Calculated properties

| crystal | space group | system | lab value | functional | remark | result |
|---|---|---|---|---|---|---|
| HfZr<sub>2</sub>C<sub>3</sub> | P-3m1 | (10-12)-oriented surface | - | DFT (r2SCAN) | - | surface formation energy 1.77 J m-2 |
| Co<sub>3</sub>Ni<sub>4</sub> | I4/mmm | - | - | DFT (r2SCAN) | - | density 9.22 g cm⁻³; energy above the lowest-energy combination of other phases 19 meV per atom; cohesive energy of the solid 4.69 eV/atom; density of states at the Fermi energy 0.88 per eV per atom |
| CsMg<sub>4</sub>P<sub>3</sub> | P4/mmm | (001)-oriented surface | - | r²SCAN+rVV10 | - | χ (semilocal DFT) 0.80 eV; semilocal ionization energy 2.48 eV |
| HoPtSi | Pnma | - | - | DFT (r2SCAN) | - | volume per atom 18.3 A^3/atom |
| LaCuSe<sub>2</sub> | P2<sub>1</sub>/c | - | - | DFT (r2SCAN) | - | shear elastic modulus 33 GPa; Young's modulus E 85 GPa |
| La<sub>3</sub>Rh<sub>2</sub> | R-3 | (11-20)-oriented surface, slab: large | - | RPBE | - | CO adsorption energy using the revised PBE functional of Hammer, Hansen and Nørskov -1.991 eV |
| LaPdAs | P6<sub>3</sub>/mmc | - | - | DFT (r2SCAN) | - | volume per atom 22.4 A^3/atom |
| gamma-Ge3N4 | Fd-3m | - | density = 6.57 g/cm³ (γ, spinel) | hybrid DFT (HSE06) | - | calculated E<sub>g</sub> (direct) 3.53 eV; calculated band-gap energy (incl. SOC) 3.46 eV; density 6.62 g cm⁻³; energy above the lowest-energy combination of other phases 120 meV per atom |
| BaCa(CO3)2 | P21/m | (012) surface | - | DFT (r2SCAN) | - | surface formation energy 0.41 J m-2 |
| Hf<sub>2</sub>PbC MAX phase | - | - | - | r²SCAN+rVV10 | - | ΔH<sub>f</sub> -0.76 eV/atom |
| OsCd8Ge7P16 | I-4 | - | - | r²SCANh | - | volume per atom 22.2 A^3/atom |
| rhombohedral Sb<sub>2</sub>Se<sub>3</sub> | - | - | Sb2Se3 (Pnma): volume = 26.92 Å³/atom (diffraction) | rev-vdW-DF2 | - | volume per atom 27.1 A^3/atom |
| Sc<sub>2</sub>Mg<sub>2</sub>Ag | I4/mmm | - | - | DFT (r2SCAN) | - | net magnetic moment μ 0.00 μB/atom |
| SrLu<sub>2</sub>Se<sub>4</sub> | Pnma | - | - | DFT (r2SCAN) | - | bulk modulus B 59 GPa |
| La<sub>3</sub>IrPt | R3 | - | - | DFT (r2SCAN) | - | bulk modulus B 63 GPa |
| LiCu<sub>5</sub>B<sub>12</sub>O<sub>24</sub> | I-4 | - | - | DFT (r2SCAN) | the magnetic order is undecided | net magnetic moment μ 0.10 μB/atom |